{"compound": "wurtzite cadmium sulphide", "space_group": "P6₃mc, no. 186", "method": "DFT (PBEsol)", "remark": "without LO-TO splitting", "highest-frequency Γ mode without LO–TO splitting [1/cm]": 296, "expt.": "CdS (F-43m): highest zone-centre phonon = 246 cm⁻¹ (film, 4.1 nm, 100 K, in situ resonant Raman)"}
{"compound": "Sc₅HfN₆", "space_group": "C2/m, no. 12", "system": "ε_[100] = -1%, uniaxial", "method": "DFT (r2SCAN)", "lattice parameter a [angstrom]": 5.466, "length of lattice vector b [angstrom]": 9.576, "lattice constant c [angstrom]": 5.522, "calculated density [g cm⁻³]": 5.932, "mean nearest-neighbor separation [angstrom]": 2.226, "shortest Hf–X distance (X in the first shell) [angstrom]": 2.208}
{"compound": "Li₂MgPbS₄", "space_group": "I4̄, no. 82", "method": "mBEEF", "calculated band gap Eg [eV]": 2.04}
{"compound": "CH3Cl3Sn", "space_group": "Pnma", "system": "+3.6% shear strain between [001] and [010]", "method": "PBEsol+D3(BJ)", "electron effective mass m* [m_e]": 0.79}
{"compound": "Ni₃Te₄", "space_group": "C2/m, no. 12", "system": "using the Sn₃Te₄ cell parameters", "method": "hybrid DFT (HSE06)", "remark": "doubtful", "calculated band gap Eg [eV]": 0.00}
{"compound": "C₃H₆N₈O", "space_group": "P2₁/c, no. 14", "system": "at 1 GPa", "method": "HSE06+D3(BJ)", "calculated smallest direct gap [eV]": 4.311}
{"compound": "Cd6ZnS2Se5", "space_group": "R3m", "system": "-1.2% biaxial strain in the (0001) plane", "method": "Stillinger-Weber (force field)", "cell volume per atom [Å³ per atom]": 25.6}
{"compound": "Pt₂Pd₃Si₄", "space_group": "P3m1, no. 156", "method": "DFT (r2SCAN)", "cell volume per atom [Å³ per atom]": 16.1}
{"compound": "Y₄HfRh₅", "space_group": "P4/mmm, no. 123", "system": "+1.5% uniaxial deformation along [001], cell otherwise fixed", "method": "PET-OMat-S (machine-learned potential)", "energy difference ΔE with respect to the unstrained lattice [meV per atom]": 2.070, "σ_uniaxial (tensile > 0) [GPa]": 2.208}
{"compound": "CsTaF6", "space_group": "R-3m", "method": "PET-MAD-S 1.6 (machine-learned potential)", "ΔHf [eV/atom]": -3.53}
{"compound": "In₃Ga₃P₂As₄", "space_group": "P3m1, no. 156", "method": "DFT (r2SCAN)", "Voigt–Reuss–Hill shear modulus [GPa]": 37.72, "VRH Young's modulus [GPa]": 95.29, "C11 [GPa]": 120.0, "C12 [GPa]": 44.70, "C13 [GPa]": 31.49}
{"compound": "Ba₂CaAu", "space_group": "Pmmn, no. 59", "system": "ε_biax = -1.6% in the (100) plane", "method": "DFT (LDA)", "electronic density of states near the Fermi level (within about 0.2 eV) [states/eV per atom]": 1.140}
{"compound": "ScGe₂ (scandium digermanide)", "space_group": "Cmcm, no. 63", "system": "ε_biax = -0.8% in the (001) plane", "method": "DFT (PBEsol)", "cell volume per atom [Å³ per atom]": 17.6}
{"compound": "Cr₁₃Sn₃", "space_group": "Pm3̄m, no. 221", "method": "OFR2", "remark": "doubtful", "electronic density of states near the Fermi level (within about 0.4 eV) [states/eV per atom]": 0.584, "spin polarization near EF [%]": -73.06, "largest on-site spin moment [μB]": 2.905}
{"compound": "alpha-sodium cobalt oxide", "system": "ε_[11̄00] = +1%, uniaxial", "method": "DFT (PBEsol)", "lowest zone-center optical phonon frequency (negative if imaginary) [1/cm]": 196.2}
{"compound": "K₅AgO₂Po", "space_group": "P4/mmm, no. 123", "method": "HISS", "bulk modulus [GPa]": 23}
{"compound": "LiMgFeO₃", "space_group": "Imm2, no. 44", "system": "ε_[001] = +1.5%, uniaxial", "method": "rigid-ion Morse (force field)", "cell volume per atom [Å³ per atom]": 8.9}
{"compound": "Na₂AlBSe₄", "space_group": "I4̄, no. 82", "method": "hybrid DFT (HSE06)", "calculated smallest direct gap [eV]": 3.701, "harmonic mean of the directional hole effective masses [m_e]": 0.503}
{"compound": "IrCuNi₂Al₄", "space_group": "R3̄m, no. 166", "method": "DFT (r2SCAN)", "bulk modulus [GPa]": 181}
{"compound": "SrLaZn₂Si₂", "space_group": "P3̄m1, no. 164", "system": "ε_biax = +0.75% in the (0001) plane", "method": "BLYP", "cell volume per atom [Å³ per atom]": 24.8}
{"compound": "TiPtSi₂", "space_group": "Pmmm, no. 47", "system": "-3% uniaxial deformation along [010], cell otherwise fixed", "method": "DFT (r2SCAN)", "electronic density of states near the Fermi level (within about 0.2 eV) [states/eV per atom]": 0.516, "⟨vF⟩ [10⁵ m/s]": 5.010, "energy difference ΔE with respect to the unstrained lattice [meV per atom]": 10.24, "σ_uniaxial (tensile > 0) [GPa]": -7.648}
{"compound": "MgTiZn", "space_group": "P4/nmm, no. 129", "method": "DFT (PBEsol)", "ΔHf [eV/atom]": -0.10}
{"compound": "W3CrB4", "space_group": "Imm2", "system": "+1.5% uniaxial strain along [100]", "method": "DFT (PBEsol)", "electronic density of states near the Fermi level (within about 0.2 eV) [states/eV per atom]": 0.458, "energy difference ΔE with respect to the unstrained lattice [meV per atom]": 2.916, "σ_uniaxial (tensile > 0) [GPa]": 6.359}
{"compound": "Sc4As3N", "space_group": "Pm-3m", "method": "PET-OMat-S (machine-learned potential)", "Voigt–Reuss–Hill shear modulus [GPa]": 59.26, "VRH Young's modulus [GPa]": 145.7, "C11 [GPa]": 206.1, "C12 [GPa]": 31.40, "C44 [GPa]": 45.51, "ν (Hill average)": 0.229}